Crystal & Space group & Case & Theory & Result & lab value \\
\hline
PdPb & P63/mmc & - & GGA-PBEsol & mean atomic volume 21.5 Å^3/atom & - \\
Na2Ba2O & Fd-3m, cubic & - & r²SCAN & heat of formation -1.04 eV atom⁻¹ & - \\
SrZnAs2 & P21/m, monoclinic & - & r2SCAN+rVV10 & ρ_calc 5.53 g/cm³; energy above the lowest-energy combination of other phases 15 meV per atom; E_coh per atom 3.28 eV atom⁻¹; electronic DOS g(EF) 0.05 per eV per atom & - \\
Ba2AsI & R-3m & - & HSE & theoretical smallest direct gap 1.81 eV & - \\
SrGa2ThO6 & R3, rhombohedral & - & r²SCAN & ρ_calc 7.89 g/cm³; energy above the lowest-energy combination of other phases 105 meV per atom; E_coh per atom 5.92 eV atom⁻¹ & - \\
half-Heusler VRuSb & F-43m, cubic & - & HSE & theoretical smallest direct gap 1.74 eV & - \\
Tc5ZnGa3Si6 & P1, triclinic & - & r²SCAN & ρ_calc 7.78 g/cm³; E_coh per atom 5.10 eV atom⁻¹ & - \\
Rh6CdAs4 & P-6m2, hexagonal & - & r²SCAN & solar absorptance αs (flat surface) 47 %; plasmonic quality factor −ε1/ε2 at 633 nm 0.00; optical reflectivity at a wavelength of 633 nm 50 %; daylight transmittance at a film thickness of 10 nm 25 %; reflectance contrast between polarisations at 633 nm 5 points; ⟨ε2^inter⟩ (λ = 800–2500 nm) 34.1 & - \\
RbNaGe2I6 & R3, rhombohedral & - & r²SCAN & ρ_calc 3.95 g/cm³; energy above the lowest-energy combination of other phases 34 meV per atom; E_coh per atom 2.51 eV atom⁻¹ & - \\
PbSnI4 & P21/m, monoclinic & temperature: 300, doping: 20 & r2SCAN's bands with HSE06+D3's correction to the gap (without spin-orbit coupling) & theoretical bandgap used in the calculation (negative if the bands overlap) 1.88 eV & - \\
Pd3P2S8 & P-3m1 & - & HSE & mean atomic volume 25.8 Å^3/atom & volume = 22.54 Å³/atom (diffraction) \\
MnPtO3 & R3c, rhombohedral & - & r2SCAN+rVV10 & heat of formation -1.17 eV atom⁻¹ & - \\